With GGA-PBEsol, we obtain for L21 NbRu2Al a V/N of 14.4 Å3/atom. In experiments on it, the volume is 14.43 Å³/atom (diffraction).
Calculations on C10H6As4O4 [Fmmm] (+1.2% biaxial strain parallel to (001)) with r2SCAN+D3(BJ) yield a V/N of 14.9 Å3/atom.
Calculations on Cu3AsS4 [P-43m] (-2.4% biaxial strain parallel to (001)) with MS2 yield a near-Fermi-level density of states (DOS, window half-width ≈ 0.2 eV) of 0.244 states/eV per atom.
Calculations on Cu2NiSn3 [Cmmm] with PET-OMat-S (machine-learned potential) yield a bulk modulus K of 91 GPa.
With LDA, we obtain for SrPdCuZn [R3m] a near-Fermi-level density of states (DOS, window half-width ≈ 0.2 eV) of 0.415 states/eV per atom and a ⟨v_F⟩ of 6.702 10⁵ m/s.
With TM, we obtain for Ir3Ni2Cu [P3m1] a near-Fermi-level density of states (DOS, window half-width ≈ 0.2 eV) of 1.331 states/eV per atom.
Calculations on ordered In0.75Al0.25P [R-3m] (-3% strain applied along the [0001] axis) with GGA-PBEsol yield a V/N of 19.0 Å3/atom.
With HISS, we obtain for Ca2Sc3S6 [C2/m] a V/N of 21.3 Å3/atom.
With SevenNet-0 (machine-learned potential), we obtain for BaMoW2Se3 [P21/m] a V/N of 23.4 Å3/atom.
Calculations on V2Co3Pd [C2] with GGA-PBEsol yield a mean distance between the palladium site and the 12 closest atoms of 2.557 Å.
With MACE-MPA-0 (machine-learned potential), we obtain for Mg2CdPbSeTe3 [Pm] a formation energy of -0.66 eV per atom.
Calculations on FeCoPtPd [Pmmm] with GGA-PBEsol yield a density of 13.26 g/cm3, an average nearest-neighbour interatomic distance of 2.635 Å, an a-axis length of 3.703 Å, a lattice parameter b of 3.749 Å, a c lattice constant of 3.757 Å and a mean distance between the palladium site and the 12 closest atoms of 2.642 Å.
With BEEF-vdW, we obtain for Ca2In [Cmc2_1] (remark: doubtful) a near-Fermi-level density of states (DOS, window half-width ≈ 0.2 eV) of 0.604 states/eV per atom.
Calculations on rock-salt YS [Fm-3m] with GW (G0W0@PBE) yield a calculated E_gap of 0.00 eV. In the lab, YS (Fm-3m) shows a band gap of 0 eV (a metal, no gap).
Calculations on MgCrF5 [C2/c] (↑↑↓↓) with GGA-PBEsol yield a magnetization M of 0.00 Bohr magnetons per atom.
Calculations on Al6N3P2As [Pmm2] with r²SCAN yield a longest Al bond length in the first coordination shell of 2.381 Å.
With PET-OMat-S (machine-learned potential), we obtain for Cu2TiSeTe2 [Cmc2_1] (-0.5% strain applied along the [010] axis) a V/N of 21.3 Å3/atom.
Calculations on Sr3HfSnO7 [I4mm] with MACE-MPA-0+D3(BJ) (machine-learned potential) yield a formation energy of -3.05 eV per atom.
Calculations on TaNbVN3 [P3m1] (+1.5% biaxial strain parallel to (0001)) with r²SCAN yield a calculated E_gap of 0.00 eV.
With HSE06, we obtain for LiFeBr2I2 [C2] (remark: doubtful) an effective mass of electrons of 7.55 m_0.
Calculations on TaNi7 [Fm-3m] with optB86b-vdW yield a near-Fermi-level density of states (DOS, window half-width ≈ 0.2 eV) of 1.311 states/eV per atom, a spin polarization near the Fermi level of -22.24 % and a largest local spin magnetic moment μ_spin of 0.288 μ_B.
Calculations on Fe2PtAgNi4 [P4/mmm] with EAM (force field) yield a bulk modulus K of 132 GPa.
Calculations on MoW2Se4Te2 [P3m1] with rVV10 yield a V/N of 23.6 Å3/atom.
Calculations on BeMg2SeTe2 [Imm2] (+1.2% biaxial strain in the (010) plane) with GGA-PBEsol yield a photon energy at which the absorption coefficient reaches 10 μm⁻¹ of 3.361 eV, a reflectance (589 nm) of 23.38 %, a refractive index n (λ = 589 nm) of 2.871, an Im(ñ) at 589 nm of 0.057, a refractive index n (λ = 193 nm) of 1.532 and an Im(ñ) at 193 nm of 2.398.